DFT results

1. NiO2 (Pnnm, orthorhombic): r2SCAN+U+rVV10 cell volume per atom 8.8 Å3/atom
2. Sr2HfO4 (Pbam, orthorhombic): r²SCAN cell volume per atom 14.8 Å3/atom
3. Sr3LaBi3 (Cc): r2SCAN+rVV10 cell volume per atom 36.2 Å3/atom
4. (SF3)(BF4) (P2_13, cubic): rev-vdW-DF2 cell volume per atom 19.2 Å3/atom; vs observed: (SF3)(BF4) (Pnma): volume = 13.77 Å³/atom (diffraction)